Benchmark for C6H8BrN (Pnma)

Volume: calculated: r²SCAN+rVV10 10.24 Å³/atom | lab: 10.96 Å³/atom (173 K, diffraction)